compound; symmetry; system; experiment; theory; result
4H-SiC; -; at a pressure of 7.5 GPa; SiC (R3m) at ambient pressure: volume 10.34 Å³/atom (diffraction); GFN1-xTB (tight binding); volume 11 Å^3/atom
WTi2C2Si; No. 187; -; -; DFT-PBEsol; "density of states N(E) averaged over approximately EF ± 0.4 eV 0.400 states/eV per atom; GH 141.8 GPa; Young's modulus E in the Hill approximation 352.7 GPa; elastic constant C11 388.9 GPa; elastic constant C12 112.0 GPa; elastic constant C13 173.6 GPa"